DFT results

| Crystal | Space group | System | Theory | Remark | Result | measured |
|---|---|---|---|---|---|---|
| Ba2IrO4 | I4/mmm, no. 139 | - | r2SCAN meta-GGA | - | volume 15.4 Å³ per atom | - |
| lithium niobite (LiNbO2) | - | - | r2SCAN meta-GGA | - | calculated band gap 1.84 eV | - |
| BeGeN2(010) surface | Pna2_1, no. 33 | - | r2SCAN meta-GGA | - | surface energy 2.13 J/m² | - |
| Ba12Sr4Ti15SiO48 | Cm, no. 8 | - | r2SCANh | - | formation energy -3.40 eV per atom | - |
| ordered ZnSe0.8S0.2 | R3m, no. 160 | neutral zinc vacancy, at the Zn-rich extreme | r2SCAN+rVV10 | - | formation energy 3.57 eV | - |
| Pt2CdSb(111) surface | Fm-3m, no. 225 | - | r2SCAN+rVV10 | - | surface energy 0.72 J/m² | - |
| HgSb4Te7 | P-3m1, no. 164 | - | HSE06+D3 | - | calculated band gap 0.00 eV | - |
| CuGa2AsSe2 | I-4m2 | - | HSE06+D3 | - | magnetic moment 0.00 μB per atom | - |
| orthorhombic BiSbSe3 | - | - | r2SCAN meta-GGA | - | electronic permittivity by r2SCAN 14.95 | - |
| Mg2ZrO4 | Pbam, no. 55 | - | HSE06 hybrid DFT | - | calculated least direct gap 5.47 eV; calculated band gap with spin-orbit coupling 5.47 eV | - |
| yttrium tungstate (Y2W3O12) | C2/c, no. 15 | - | r2SCAN meta-GGA | - | calculated band gap 4.17 eV | - |
| Zr2V3Si4 | P2_1/c, no. 14 | face: (1 0 0) | r2SCAN meta-GGA | - | share of the equilibrium shape on {100} 14 % | - |
| NaLi6Au5(010) surface | Immm, no. 71 | - | r2SCAN meta-GGA | - | work function 2.64 eV | - |
| Mg8ZnN6 | C2/m, no. 12 | - | r2SCAN meta-GGA | - | magnetic moment 0.00 μB per atom | - |
| AgPb4O4Cl | P4/n, no. 85 | - | r2SCAN+rVV10 | - | volume 20.8 Å³ per atom | volume = 21.02 Å³/atom (diffraction) |
| ZrPdGe | Pnma, no. 62 | - | r2SCAN meta-GGA | - | formation energy -0.95 eV per atom | - |
| MgBe2S3 | Cc, no. 9 | germanium atom occupying a sulfur lattice site | r2SCAN, against HSE06's band edges | - | defect's donor level, below the conduction-band bottom 2.24 eV; defect's acceptor level, above the valence-band top 2.68 eV; defect's deepest level, from the nearer band edge 1.87 eV | - |
| HoCu2Ge2 | I4/mmm | (112) surface, sites: 1 | RPA, on RPBE's structures | - | adsorption energy of H in the RPA -0.52 eV; adsorption energy of CO in the RPA -0.60 eV; adsorption energy of H less that of CO in the RPA 0.08 eV | - |
| ordered Rb0.75Na0.25O2 | I-42m, no. 121 | - | r2SCAN+rVV10 | - | density 3.12 g/cm³; energy above competing phases 50 meV/atom; cohesive energy 3.12 eV/atom | - |
| TmPd6Bi(111) surface | P4/mmm, no. 123 | - | r2SCAN meta-GGA | - | work function 4.21 eV | - |
| AlSiCN | P3m1, no. 156 | selenium interstitial | the study of a defect (r2SCAN, against HSE06's band edges) | - | defect's formation energy in mid-gap, under the growth that favours it 8.98 eV; interstitial's formation energy in mid-gap, from its element 8.28 eV | - |
| P4O6 | I-43m | (311) surface | r2SCAN+rVV10 | perhaps lowered by a distortion | surface energy 0.07 J/m² | - |
| La2WN3 | Immm, no. 71 | - | r2SCAN meta-GGA | - | shear modulus 83 GPa; Young's modulus 211 GPa | - |
| NiRu5 | Amm2, no. 38 | - | r2SCAN meta-GGA | - | density 11.95 g/cm³; energy above competing phases 62 meV/atom; cohesive energy 5.95 eV/atom; states at Fermi level 0.85 per eV per atom | - |
| LaYO2(O2) | Cm, no. 8 | - | PBEsol's harmonic phonons | - | zero-point shift of the gap at a fixed lattice -1132 meV; shift of the gap at 300 K at a fixed lattice -1313 meV | - |
| ordered Mg0.25Cd0.75S | P-43m, no. 215 | arsenic atom occupying a sulfur lattice site | the study of a defect (r2SCAN+rVV10, against HSE06's band edges) | - | defect's formation energy in mid-gap, under the growth that favours it 1.50 eV | - |
| Ti16Ge24Si8F | P1, no. 1 | nonmagnetic calculation | r2SCAN meta-GGA | - | density 6.07 g/cm³; cohesive energy 4.63 eV/atom; states at Fermi level 0.329 per eV per atom | - |
| TaB | Cmcm | face: (0 1 0) | r2SCAN meta-GGA | - | mean surface energy of the equilibrium shape 3.47 J/m²; share of the equilibrium shape on its main form of face 41 %; flatness of the equilibrium shape 1.03; elongation of the equilibrium shape 1.07; sphericity of the equilibrium shape 0.95; formation energy of a 5 nm particle -0.577 eV per atom | - |
| AgZnInSe3(51-2) surface | Cm, no. 8 | - | r2SCAN+rVV10 | - | surface energy 0.49 J/m² | - |
| Cu16MgCd7Si8S32 | Cm, no. 8 | - | HSE06 hybrid DFT | - | density 4.11 g/cm³; energy above competing phases 0 meV/atom | - |
| CsSnSbTe3 | P3m1, no. 156 | - | HSE06 hybrid DFT | - | calculated least direct gap 0.93 eV; calculated band gap with spin-orbit coupling 0.52 eV | - |
| MgGa2SiAs4(102) surface | I-42m, no. 121 | - | RPBE | - | adsorption energy of H by RPBE 0.03 eV; adsorption energy of OH by RPBE -0.52 eV; adsorption energy of H less that of OH by RPBE 0.55 eV | - |